{"compound": "MgZnO₂", "space_group": "R3m, #160", "system": "P = 2 GPa", "method": "GGA-PBE", "volume [Å³ per atom]": 12}
{"compound": "TiSi₂O₆", "space_group": "C222, #21", "method": "rigid-ion Morse (force field)", "volume [Å³ per atom]": 16}
{"compound": "gray antimony (Sb)", "method": "GGA-PBEsol", "volume [Å³ per atom]": 30, "experimental value": "volume = 30.20 Å³/atom (diffraction)"}
{"compound": "AlGa3P4", "space_group": "Cm", "method": "PET-OMAD-S (machine-learned potential)", "volume [Å³ per atom]": 20}